First-principles data

Q: What does r2SCAN meta-GGA give for Pb4SSe3 in R-3m, rhombohedral?
A: The average volume per atom is 29 Å^3/atom.

Task: estimate the DFT-LDA result for L10 NbIr.
Answer: average volume per atom 15 Å^3/atom
Measurements on it find a volume of 15.68 Å³/atom (diffraction).

Task: estimate the PET-OMat-S (machine-learned potential) result for AlNbCN in P4/mmm.
Answer: average volume per atom 10 Å^3/atom

Q: What does HSE06 hybrid DFT give for GaSe2 in P1 (+2.4% uniaxial strain along [100])?
A: The average volume per atom is 27 Å^3/atom.